DFT results

Crystal	Space group	System	Theory	Remark	Volume [Å³ per atom]	measured
AlCuCo	F-43m	+0.5% equibiaxial strain in (111)	MACE-MPA-0 (machine-learned potential)	-	14.3	-
CuIrAs2I2	P2_1/c	under an applied pressure of 8 GPa	DFT (LDA)	-	19.3	-
wurtzite GaN	P63mc	-2% biaxial strain in the (0001) plane	Stillinger-Weber (force field)	-	11.2	unstrained GaN (P63mc): volume 11.52 Å³/atom (diffraction)
Ni2BaSi2O8	P-3m1	-	PBE+U	-	15.9	-
NbSiC2	Pm	-	PET-MAD-S 1.6 (machine-learned potential)	-	12.3	-
Cd7SSe6	Imm2	-	MACE-MPA-0 (machine-learned potential)	-	29.7	-
A15 V3Si	Pm-3n	-	DFT (r2SCAN)	-	12.8	volume 13.30 Å³/atom (diffraction)
Sn2CuAgNi4	P4/mmm	-	SevenNet-l3i5 (machine-learned potential)	doubtful: it relaxed to a cell whose proportions differ from the given one's by over 8%	14.1	-